DFT results

MACE-MPA-0 (machine-learned potential) gives CaNi2As2 (I4/mmm, tetragonal) a volume per atom of 16.6 A^3/atom.
MEAM (force field) predicts that Co2NiAl (I4/mmm, tetragonal) has a volume per atom of 11.5 A^3/atom.
PBEsol predicts that Ta on the Zr site (Ta_Zr) in ZrO2 (P42/nmc, tetragonal) (1 in 8) has a calculated maximum bandgap in the neighbourhood of the Fermi energy of 3.828 eV and a calculated electronic gap between occupied and empty levels of 0.000 eV. Measurements on undoped ZrO2 (tetragonal, P42/nmc) find a band gap of 5.8 eV.
PBE gives neutral antisite Bi on the Sb sublattice (Bi_Sb) in Li6SbBi (R-3m, rhombohedral) (under -0.5% of biaxial strain in the (0001) plane ({111} on the underlying cubic axes), 32-atom cell, from the pure elements) (remark: doubtful: it includes the strain energy of another functional's geometry) a defect formation enthalpy ΔHf of 0.42 eV.
PW91 gives CsMnI3 (P63/mmc, hexagonal) a maximum site-projected spin moment of 4.224 μ_B. When CsMnI3 (P63/mmc) is measured, the ordered moment is 3.7 μB (powder, for Mn, neutron diffraction).
LDA predicts that the (111) surface of LaB6 (Pm-3m, cubic) (9.5 Å film) (remark: doubtful: it includes the strain energy of another functional's geometry) has a surface energy γ of 1.90 J/m².
r²SCAN predicts that a freestanding sheet of Hf6S10TeSe has an E_vac − E_VBM of 5.98 eV.
HSE06@PBE predicts that a freestanding sheet of 4H-SnS2 (2 layers) has an E_vac − E_VBM of 7.27 eV. As measured, SnS2 (P-3m1) has an ionisation energy of 6.44 eV (single crystal, 300 K, slight surface contamination, possible band bending, XPS).